rigid-ion Morse (force field) gives thortveitite (scandium disilicate) (+2.4% biaxial strain in the (001) plane, other dimensions held) a strain energy Es of 14.56 meV/atom and a direction-averaged in-plane stress σip (positive for tension) of 7.814 GPa. MS0 gives HgCd3SeTe3 (P3m1) (remark: doubtful: the gap is so narrow that the bands may be crossed or inverted) a computed min. direct gap of 0.118 eV. rVV10+SOC gives Pb2NiF6 (P-3) a directional harmonic mean hole mass ⟨1/mh*⟩⁻¹ of 4.738 m₀, a maximum spin magnetic moment on a single atom of 1.670 μ_B and a maximum magnitude of the site-projected orbital moment of 0.147 μ_B. PBEsol predicts that Ga2S2Se (I41md) has a B0 of 29 GPa. r2SCAN predicts that HfAgGe (P-6m2) has a density of 11.17 g/cm³, an average distance from each atom to its closest neighbor of 2.705 Å, a lattice parameter a of 4.428 Å, a cell parameter along the c axis of 3.143 Å and an average Ge-site bond length (3 nearest neighbors) of 2.557 Å. OFR2 gives MnCo3 (Pm-3m) a magnetization M of 1.66 μB per atom. Experiment gives Co0.75Mn0.25 (alloy, Fm-3m) a saturation moment per atom of 0.5 μB (magnetisation). PBEsol predicts that Li3BiSe3S (Cm) has a B0 of 25 GPa. r²SCAN+D3(BJ) predicts that niobium diselenide (NbSe2) (C2/m) has a mean density of states in a window of roughly ±0.4 eV centred on EF of 0.532 states/eV per atom and a highest zone-center phonon frequency of the computed cell of 311.8 cm⁻¹.